Calculated properties

| crystal | symmetry | case | functional | remark | result | measured |
|---|---|---|---|---|---|---|
| perovskite BaO3Sn | - | - | HSE06@PBE | - | theoretical widest DOS gap near the Fermi level E_F 2.610 eV; theoretical gap between the highest occupied and lowest unoccupied levels 2.610 eV | band gap 3.1 eV (perovskite) |
| Zn4SSe2Te | P3m1 | (11-20) surface, 10.2 Å film | PET-MAD-S 1.6 (machine-learned potential) | - | surface energy γ 0.31 J/m^2 | - |
| 2H-SSeW | - | sheet, 1 monolayer | vdW-DF-cx | doubtful | ionisation energy 5.34 eV | - |
| orthorhombic HgO4S(100) | Pmn21 | 9.8 Å thin film | r²SCAN | - | surface energy γ 0.39 J/m^2 | - |
| cubic OY(001) | Fm-3m | 14.5 Å thin film | DFT-LDA | - | theoretical band-gap energy 0.00 eV | - |
| monoclinic CsF2N2Re | C2/c | - | GGA-PBEsol | - | a-axis length 9.227 angstrom; b lattice parameter 7.949 angstrom; cell parameter along the c axis 6.494 angstrom; mass density 5.726 g/cc; nearest-neighbor distance averaged over all atoms 2.006 angstrom; interaxial angle β in the conventional cell 110.3 ° | - |
| monoclinic Cu2S2Se2W | P2 | sheet, 2-layer-thick film | DFT-LDA | - | theoretical min. direct gap 1.550 eV | - |
| Ge3SSeTe | P3m1 | neutral S vacancy, 24-atom cell | GGA-PBEsol | - | mean outward displacement of first-shell atoms from the defect site -0.111 angstrom; largest host-atom relaxation distance 0.165 angstrom | - |
| Ge5SiN8 | I-4 | - | DFT-LDA | - | bulk modulus B 217 GPa | - |
| tetragonal Ag3Mg(100) | I4/mmm | 10.2 Å thin film | GGA-PBE | - | theoretical band-gap energy 0.00 eV | - |
| Hg3AsSe4I | P63mc | P substituting for Se (next to 1 As and 2 Hg), 1 in 16 | PBE+D3(BJ) | - | a-axis length 7.793 angstrom; cell parameter along the c axis 9.666 angstrom; average distance from the dopant site to its 3 nearest neighbors 2.431 angstrom; per-atom volume change ΔV/V_0 -0.838 % | - |
| rutile-type O2Si | - | neutral vacant oxygen site, calculated in a cell of 24 atoms | DFT-LDA | - | mean outward displacement of first-shell atoms from the defect site -0.052 angstrom; largest host-atom relaxation distance 0.078 angstrom | - |
| AsPSi2 | - | neutral vacant arsenic site (site 3 of 3) in a sheet, calculated in a cell of 36 atoms | GGA-PBE | doubtful | ionisation energy 4.92 eV | - |
| CuPt-ordered AsGa2P(11-20) | - | 4.0 Å thin film | GLLB-SC | - | theoretical band-gap energy 2.85 eV | bulk GaP0.5As0.5 (alloy, F-43m): band gap 2.05 eV |
| hexagonal FePd(10-10) | P63/mmc | 7.0 Å thin film | GGA-PBEsol | - | density of states within about 0.2 eV of the Fermi energy 0.845 states/eV per atom; spin polarisation in the vicinity of the Fermi level -64.17 %; largest atomic spin magnetic moment 2.968 μB | - |
| Au3Cu | Pm-3m | (111) surface, 6.9 Å film | GGA-PBEsol | - | surface energy γ 1.12 J/m^2 | - |
| monoclinic GeNi6Pt2Si3 | Pm | - | r2SCAN+SOC | - | density of states within about 0.4 eV of the Fermi energy 0.364 states/eV per atom | - |
| monoclinic RhSi | P21/c | - | GGA-PBE | - | V/N 13.4 Å^3/atom | volume 13.04 Å³/atom (diffraction) |
| orthorhombic AuCuSn2(001) | Pnnm | 6.5 Å thin film | GGA-PBE | - | nearest-neighbor distance averaged over all atoms 2.711 angstrom; vertical distance between the film's topmost and bottommost nuclei 4.450 angstrom; shortest interatomic distance d_min 2.664 angstrom | - |
| monoclinic Ge3N8Si3 | C2 | neutral vacant silicon site (site 1 of 2), pure-element reservoirs, 28-atom supercell | PBEsol+D3(BJ) | doubtful: it includes the strain energy of another functional's geometry | ΔE_f 10.66 eV | - |
| ε-NTi2(001) | - | 4.5 Å thin film | GGA-PBE | - | density of states within about 0.2 eV of the Fermi energy 1.059 states/eV per atom | - |
| chalcopyrite AgInSe2(110) | I-42d | 4.4 Å thin film | PET-OMat-S (machine-learned potential) | - | surface energy γ 0.22 J/m^2 | - |
| tetragonal BiCuOTe(100) | P4/nmm | 10.0 Å thin film | GGA-PBEsol | - | nearest-neighbor distance averaged over all atoms 2.363 angstrom; vertical distance between the film's topmost and bottommost nuclei 8.385 angstrom; shortest interatomic distance d_min 2.139 angstrom | - |
| orthorhombic MoO12Re3 | Cmmm | hydrogen-on-oxygen substitution (site 5 of 7), 8.33% H doping | DFT-LDA | doubtful | density of states within about 0.4 eV of the Fermi energy 0.316 states/eV per atom | - |
| orthorhombic Al5GaP6 | Pmm2 | - | PET-OMat-S (machine-learned potential) | - | V/N 20.9 Å^3/atom | - |
| B2 AlNi(110) | - | 16.4 Å thin film | optB88-vdW | - | surface energy γ 1.67 J/m^2 | - |
| monoclinic AlAs2Ga3P2 | Cm | - | SevenNet-l3i5+D3(BJ) (machine-learned potential) | - | V/N 21.3 Å^3/atom | - |
| RhIrO4 | Pmn21 | - | MACE-MPA-0 (machine-learned potential) | - | bulk modulus B 224 GPa | - |
| Al2CuO4 spinel | - | - | PBE+D3(BJ) | - | largest atomic spin magnetic moment 0.621 μB | - |
| monoclinic CoNiRu(010) | P21/m | 3.8 Å thin film | GGA-PBEsol | - | density of states within about 0.2 eV of the Fermi energy 1.759 states/eV per atom; spin polarisation in the vicinity of the Fermi level -12.08 %; largest atomic spin magnetic moment 1.468 μB | - |
| AuCu3-type YIn3 | Pm-3m | - | r²SCAN | - | theoretical band-gap energy 0.00 eV | band gap 0 eV (L1_2, a metal, no gap) |
| cubic AgAlLi2 | F-43m | neutral antisite silver on the lithium sublattice (next to 4 Al and 4 Li), pure-element reservoirs, 32-atom supercell | MACE-MPA-0 (machine-learned potential) | - | ΔE_f 0.03 eV | - |